ZnO (space group I4/m), (110) surface, 11.6 Å film / vdW-DF2 (remark: doubtful: it includes the strain energy of another functional's geometry) / specific surface energy: 0.5 J/m2
SrAg2Te2 (space group P-3m1) / PET-OMat-S (machine-learned potential) (remark: without LO-TO splitting) / ω_max(Γ): 124 cm-1
delafossite CuScO2(11-20) surface (space group R-3m), 6.4 Å thick / HISS / computed bandgap energy: 4.2 eV [measured: bulk CuScO2 (3-layer polytype, R-3m): optical gap = 3.88 eV (powder, UV-vis absorption spectra)]
NbScP (space group Pnma) / DFT (PBEsol) / atomic volume: 17 Å³ per atom
NiCo2TiSi2(0 1 0) surface (space group P21/m), 5.4 Å thick / DFT (PBEsol) / DOS near EF (about ±0.2 eV): 0.942 states/eV per atom
bismuth diselenide (space group C2/m) / rev-vdW-DF2 / enthalpy of formation: -0.3 eV per atom
Sb3Se2 (space group R-3m), point defect Sb_i×, Sb-rich limit, 35-atom supercell / PET-OMat-S (machine-learned potential) (remark: doubtful: it includes the strain energy of another functional's geometry) / formation enthalpy: 1.4 eV
SnAlGa6 (space group P4/mmm), point defect V_Ga× (next to 4 Al and 8 Ga), 32-atom supercell, elemental reference states / DFT-LDA (remark: doubtful) / formation enthalpy: 0.0 eV